Formula  Symmetry  Case  Functional  Remark  Result  measured
NiAs-type scandium monotelluride  -  -  TPSS  -  density of states within about 0.2 eV of the Fermi energy 0.812 states/eV per atom  -
PbSi₃Ge₄  R3m  -  DFT-r2SCAN  without LO-TO splitting  highest Γ-point phonon frequency 393 cm-1  -
ordered BeSe₀.₂₅Te₀.₇₅  P4̄m2  at 2 GPa  DFT (LDA)  -  lowest zone-center optical phonon frequency (negative if imaginary) 77.87 cm-1  -
CaZnSiTe₄  I4̄  -  AM05  -  heat of formation -0.49 eV atom⁻¹  -
SrCa₃Te₂S₂  Cmmm  -  DFT-PBEsol  -  lowest zone-center optical phonon frequency (negative if imaginary) 22.30 cm-1; relative permittivity ε_r (electronic contribution, averaged over directions) 5.973; mean long-wavelength refractive index 2.444  -
SrAu₂SiSSe₃  P1  -  MACE-MPA-0 (machine-learned potential)  -  heat of formation -0.73 eV atom⁻¹  -
BaAgGe₃  Fmm2  -  DFT-r2SCAN  doubtful: the k-mesh, or the interpolation on it, may be too coarse  lattice parameter a 6.586 Å; unit-cell edge length b 6.630 Å  -
Ca₃AlGa₂Si₂TaO₁₄  C2  -  DFT-r2SCAN  doubtful  harmonic mean of the directional hole effective masses 3.502 m_0  -
MgY₃C  Pm3̄m  -  LAK  -  heat of formation -0.31 eV atom⁻¹  -
MgMoO₄ (magnesium molybdate)  P2₁/c  -  DFT-PBEsol  -  static dielectric constant κ 3.2  MgMoO4 (C2/m): static permittivity 7.07 (ceramic, at microwave frequency)
Zn4Si  I4/m  -  HISS  -  density of states within about 0.2 eV of the Fermi energy 0.259 states/eV per atom  -
A15 Fe  Pm-3n  -  LAK  -  density of states within about 0.4 eV of the Fermi energy 0.606 states/eV per atom; spin polarization ratio near the Fermi energy -64.37 %; max. atomic spin moment m_s 2.853 Bohr magnetons  Fe (γ (fcc)): ordered moment 0.7 μB (for Fe, precipitates in fcc copper, 1.5-4.6 K, neutron diffraction)
TaNb₂WO₆  R3  -  HSE12  -  density of states within about 0.4 eV of the Fermi energy 0.378 states/eV per atom  -
Zr2Sn  Cmmm  -  AM05  -  density of states within about 0.2 eV of the Fermi energy 0.795 states/eV per atom  -
MgCN₂ (magnesium carbodiimide)  R3̄m  -  DFT-r2SCAN  -  lattice parameter a 3.255 Å; c-axis length 14.13 Å; theoretical density 2.472 g/cm3; average nearest-neighbor distance ⟨d_NN⟩ 1.467 Å  a = 3.273, c = 14.128 Å (powder X-ray diffraction)
BaCdPt₂Ga  I4̄m2  -  SevenNet-l3i5 (machine-learned potential)  without LO-TO splitting  highest Γ-point phonon frequency 145 cm-1  -
NaLuP2O6  R3  -  SevenNet-l3i5 (machine-learned potential)  doubtful: it relaxed to a cell whose proportions differ from the given one's by over 8%  heat of formation -2.31 eV atom⁻¹  -
Zr₂Te₃SeCl₄  Cm  +4.5% shear strain between [100] and [010]  DFT-PBEsol  doubtful: it relaxed to a cell whose proportions differ from the given one's by over 8%  total energy per atom referenced to zero strain 4.301 meV atom⁻¹; shear stress 1.095 GPa  -
TiCuAl₅  P4/mmm  -  DFT-r2SCAN  -  ρ(300 K) 21.7 μΩ·cm  -
ScCdPt2In2  P-4m2  -  DFT-r2SCAN  -  lowest zone-center optical phonon frequency (negative if imaginary) 75.90 cm-1  -
Pt4S2Se5Te  P3m1  +1% biaxial strain in the (0001) plane  HSE06+D3(BJ)  doubtful: it relaxed to a cell whose proportions differ from the given one's by over 8%  average volume per atom 19.0 A^3/atom  -
LuAlTa₂O₈  P2/m  -  r2SCAN+rVV10  -  theoretical smallest valence-to-conduction band gap at the same k-point 2.865 eV  -
ZnGa2Se3Te  P1  -  DFT (LDA)  -  average volume per atom 24.5 A^3/atom  -
Y2ZnNiB2N2  P-4m2  -  WC  doubtful: it includes the strain energy of another functional's geometry  heat of formation -1.07 eV atom⁻¹  -